Simulation summary

At the DFT (PBEsol) level, the (010) surface of Ir2Rh3 [P21/m] (5.7 Å film) (remark: doubtful) shows a density of electronic states g(E) within roughly 0.2 eV on either side of the Fermi level of 1.467 states/eV per atom.

According to N12, a (010) slab of AgPdS4 [P2/c, no. 13] (7.7 Å film) has a density of electronic states g(E) within roughly 0.2 eV on either side of the Fermi level of 0.589 states/eV per atom.

At the hybrid DFT (HSE06) level, a (010) slab of high-pressure orthorhombic iron tetraphosphide (10.1 Å film) shows a CBM depth below vacuum of 3.72 eV.

At the DFT (r2SCAN) level, neutral Vac(Cr) in CrTi4N5 [R-3m, no. 166] (40-atom cell) shows a density of electronic states g(E) within roughly 0.4 eV on either side of the Fermi level of 0.356 states/eV per atom, an electron spin polarization in an energy window around E_F of -8.78 %, a total spin moment per cell of 6.026 μ_B and a largest on-site spin moment of 2.388 μ_B.

At the DFT (r2SCAN) level, MnO2 (manganese dioxide) [Pnnm, no. 58] shows a density of electronic states g(E) within roughly 0.4 eV on either side of the Fermi level of 0.050 states/eV per atom and a largest on-site spin moment of 2.676 μ_B. Experimentally, MnO2 (rutile, P42/mnm) has an ordered moment of 2.34 μB (for Mn, neutron scattering).

At the hybrid DFT (HSE06) level, Ag2CrGaF8 [Cmmm] shows a unit-cell edge length a of 7.427 Å, a cell parameter along the b axis of 7.799 Å, a cell length c of 6.095 Å, a mass per unit volume of 4.604 g cm⁻³, an avg. NN distance r_NN of 1.973 Å and a shortest interatomic distance d_min of 1.822 Å.

According to SevenNet-0 (machine-learned potential), As substituting for Si (5-fold site) in Ba2Al4Si3Ge [C222] (1 in 9) (remark: doubtful: it relaxed to a cell whose proportions differ from the given one's by over 8%) has a substitution energy of -0.45 eV.

At the DFT (r2SCAN) level, P(C) (site 4 of 8) in TiSi3C4 [P3m1, no. 156] (3.12% P) shows a unit-cell edge length a of 3.147 Å, a cell length c of 20.88 Å, an average bond length at the dopant site (4 nearest neighbors) of 2.153 Å and a relative change in volume per atom of 1.842 %.

According to hybrid DFT (HSE06), Sr(Y) in Zn3Ni2Y [P6/mmm, no. 191] (1 in 6) has a substitution energy of 1.30 eV.

According to HSEsol, SrTeSe [Cc, no. 9] (remark: doubtful: it includes the strain energy of another functional's geometry) has an excess enthalpy over a mechanical mixture of C2/c SrSe2 and C2/c SrTe2 of 21.07 meV atom⁻¹.

At the hybrid DFT (HSE06) level, a (100) slab of VSiSb [P4/nmm, no. 129] (3.5 Å film) shows a magnetic moment of 0.67 μB/atom.

According to DFT (r2SCAN), neutral N(i) in Al2GaSc2N5 [Imm2, no. 44] (50-atom cell, from the pure elements) has an E_f of 2.03 eV.

According to DFT (PBEsol), ZnAg2La [R-3m, no. 166] has a V/N of 21.8 Å³ per atom.

At the hybrid DFT (HSE06) level, a neutral Pt vacancy in PtAu2 [I4/mmm] (27-atom cell) shows a density of electronic states g(E) within roughly 0.4 eV on either side of the Fermi level of 0.329 states/eV per atom.

According to DFT (PBEsol), a (010) slab of NiPt5GeSi2 [Amm2, no. 38] (17.3 Å film) has a calculated bandgap energy of 0.00 eV.

At the PET-OMAD-S (machine-learned potential) level, Ti4Zr3HfN8 [R3m, no. 160] shows a G_Hill of 146.7 GPa, a Young's modulus (Voigt–Reuss–Hill average) of 368.0 GPa, a stiffness matrix element C11 of 434.1 GPa, a stiffness matrix element C12 of 137.3 GPa, a stiffness matrix element C13 of 178.2 GPa and a stiffness matrix element C33 of 388.8 GPa.

According to hybrid DFT (HSE06), a (110) slab of InPtMg [I4mm, no. 107] (14.7 Å film) has a density of electronic states g(E) within roughly 0.2 eV on either side of the Fermi level of 0.289 states/eV per atom.

According to DFT (r2SCAN), a (11-20) slab of Bi2SbTe [R-3m, no. 166] (13.8 Å film) has a work function of 4.09 eV.

At the DFT (PBEsol) level, Ni3CrS4 [P-43m, no. 215] shows a magnetic moment of 0.00 μB/atom.

According to DFT (r2SCAN), a 2D sheet of RhPCl2 has a calculated largest gap near E_F of 2.282 eV and a calculated energy gap between occupied and unoccupied states of 2.282 eV.

At the MACE-MPA-0 (machine-learned potential) level, the (10-10) surface of Sc2HfB6 [P6/mmm] (18.8 Å film) shows a surface energy σ of 2.69 J/m2.

According to DFT (r2SCAN), a neutral Al-on-Co antisite (next to 8 Co and 4 Nb) in TiNbCo5Al [P4/mmm] (32-atom cell, from the pure elements) has an E_f of -0.96 eV.

At the DFT (PBEsol) level, a (100) slab of OsRbCsO4 [I-4, no. 82] (6.6 Å film) shows a calculated bandgap energy of 1.30 eV.

According to DFT (r2SCAN), a (010) slab of Hf2N (dihafnium nitride) [Pnnm, no. 58] (13.6 Å film) has a surface energy σ of 2.69 J/m2.